Zr₅Ge₃ (P6₃/mcm) / PBE0 / cell length a: 8.064 Å / lattice parameter c: 5.575 Å [observed: a = 7.99 Å]
AlTa₂C MAX phase / revTPSS / B_0: 207 GPa [observed: bulk modulus 251 GPa (MAX phase)]
CaC2-type lutetium dicarbide / GGA-PBE / formation energy per atom: -0.14 eV atom⁻¹ [observed: formation enthalpy -0.404 eV/atom (298 K)]
pyrope garnet Al₂Mg₃Si₃O₁₂ / r²SCAN0 (remark: without LO-TO splitting) / top zone-centre optical mode: 1103 cm-1
CoZr₂ (I4/mcm) / r²SCAN0 / formation energy per atom: -0.16 eV atom⁻¹ [observed: formation enthalpy -79.19 kJ/mol (298 K, direct synthesis calorimetry)]
C15 V₂Zr / vdW-DF-cx / longitudinal acoustic velocity (v_L): 5.02 km/s / transverse speed of sound: 1.40 km/s / T_D: 188 K [observed: Debye temperature 219 K (Laves phase, calorimetric)]
Ag₂GeS₃ (Cmc2₁) / PBE0 / V/N: 22.7 Å^3/atom [observed: volume 22.06 Å³/atom (diffraction)]
half-Heusler BiPdEr / B3LYP / elastic modulus C33: 121 GPa / elastic modulus C44: 41.3 GPa / elastic modulus C66: 41.3 GPa
Rh₂GdSi₂ (I4/mmm) / revPBE / V/N: 16.9 Å^3/atom
Pb₂RbCl₅ (P2₁/c) / GGA-PBEsol / cell length a: 8.920 Å / lattice constant b: 7.917 Å / lattice parameter c: 12.490 Å / lattice parameter β: 90.13 deg
SnGa₄Se₇ (Pc) / vdW-DF-cx / formation energy per atom: -0.54 eV atom⁻¹
chalcopyrite CdSnAs2 (I-42d) / revPBE+D3 / formation energy per atom: 0.00 eV atom⁻¹ [observed: formation enthalpy -60.7 kJ/mol]
fluorite-type strontium chloride / GGA-PBE / G_iso: 13.3 GPa / E (polycrystalline average): 35.2 GPa / isotropic Poisson's ratio: 0.326 / elastic modulus C11: 66.9 GPa / elastic modulus C12: 17.1 GPa / elastic modulus C13: 17.1 GPa [observed: shear modulus 16.1 GPa (fluorite), Poisson's ratio 0.292, C11 70.2 GPa (195 K, ultrasonic pulse echo), C12 16.4 GPa (195 K, ultrasonic pulse echo)]
CuCsS₆ (P1̄) / GGA-PBEsol / formation energy per atom: -0.36 eV atom⁻¹
calcium tungstate (I4₁/a) / revPBE / elastic modulus C33: 98.0 GPa / elastic modulus C44: 24.3 GPa / elastic modulus C66: 28.8 GPa [observed: C33 132.4 GPa (1.5 K, ultrasound velocities), C44 33.61 GPa (300 K, ultrasound velocities), C66 40.3 GPa (1.5 K, ultrasound velocities)]
Tl₆SI₄ (P4/mnc) / HSE06, corrected for spin-orbit coupling / theoretical bandgap energy: 2.10 eV [observed: band gap 2.04 eV (direct)]